As measured, MgCuAl2 (Cmcm) has a = 4.012, b = 9.265, c = 7.124 Å (diffraction, on the paper's own axes). We ran PBE on S-MgCuAl₂ and found that its unit cell dimension a is 4.031 angstrom, its b-axis lattice constant is 9.303 angstrom, its length of lattice vector c is 7.111 angstrom, its density ρ is 3.532 g/cm^3, its mean distance to the closest neighbouring atom is 2.547 angstrom and its shortest Al nearest-neighbour distance is 2.513 angstrom. As measured, unstrained ZnGeN2 (Pna21) has a volume of 11.40 Å³/atom (diffraction). When orthorhombic ZnGeN₂ (under biaxial strain of -2% in the (001) plane) is calculated with PBE, the volume per atom is 11.4 Å³ per atom. We ran r²SCAN+rVV10 on Rh₂CoPtAl₄ (space group Cmmm, no. 65) and found that its DOS within ~0.2 eV of EF is 0.267 states/eV per atom, its spin polarization near EF is 41.28 % and its maximum site-projected spin moment is 1.214 μB. We ran PBE+D3(BJ) on SnSSe (space group P2/m, no. 10) (remark: doubtful) and found that its volume per atom is 24.1 Å³ per atom.